Simulation summary

PbZn5S4Se2 in P3m1, #156 by PBE0 -> computed Eg^dir 2.411 eV
Al5NPAs3 in R3m, #160, under an applied pressure of 1.5 GPa by HSE06 -> computed Eg^dir 0.623 eV
Ge3SiC4 in P-6m2, -2% uniaxial strain along [11-20] by evGW@r2SCAN -> computed Eg^dir 2.323 eV
CuSbSeTe in R-3m, #166 by B3LYP -> computed Eg^dir 1.375 eV
Ba2ZnO3 in Immm, #71, uniaxial strain ε = +2% along [100] by evGW0@r2SCAN -> computed Eg^dir 2.061 eV
SrAg2GeO4 in I222, #23 by r2SCAN (remark: doubtful: the gap is so narrow that the bands may be crossed or inverted) -> computed Eg^dir 1.288 eV
AcLaTl2Te3Se in C2/m by PBE0 -> computed Eg^dir 2.673 eV
10H-ZnS, +0.75% shear deformation between [11-20] and [1-100] by GW (G0W0 from r2SCAN) (remark: doubtful: the k-mesh, or the interpolation on it, may be too coarse) -> computed Eg^dir 3.559 eV; vs measured: unstrained ZnS (zincblende, F-43m): band gap = 3.66 eV (300 K, direct)
MgZn2HgSTe3 in Pm, #6 by HSE06 -> computed Eg^dir 1.142 eV
MgHF in Pmn21 by GW (G0W0 from PBE) -> computed Eg^dir 8.018 eV, median optical transition energy 12.35 eV
C5H5FAtN in P21/m, #11 by optB86b-vdW -> computed Eg^dir 1.753 eV
Ag7Zr6F31 in R-3, #148, +1% strain along [11-20], no Poisson relaxation by evGW0@r2SCAN -> computed Eg^dir 6.346 eV
kesterite Cu2ZnSiS4 by HSE06 -> computed Eg^dir 2.978 eV, mh* (harmonic average over directions) 1.160 m0, GH 36.15 GPa, Hill-averaged Young's modulus 94.03 GPa, elastic stiffness constant C11 108.9 GPa, elastic stiffness constant C12 60.00 GPa; vs measured: Cu2ZnSiS4 (wurtz-stannite, Pmn21): smallest direct gap = 3.39 eV (single crystal, E perpendicular to c, extrapolated to 0 K, piezoreflectance)
CdSnZn2Te4 in I-4, #82, +1.5% equibiaxial strain in (001) by CAM-B3LYP -> computed Eg^dir 4.288 eV
TeO2Cl2 in Fdd2, #43 by r2SCAN0 -> computed Eg^dir 4.535 eV
CaF2 in Fm-3m, #225, +1% strain along [111], no Poisson relaxation by r2SCAN -> computed Eg^dir 8.223 eV; vs measured: unstrained CaF2 (Fm-3m): smallest direct gap = 12.1 eV (far-UV reflectance)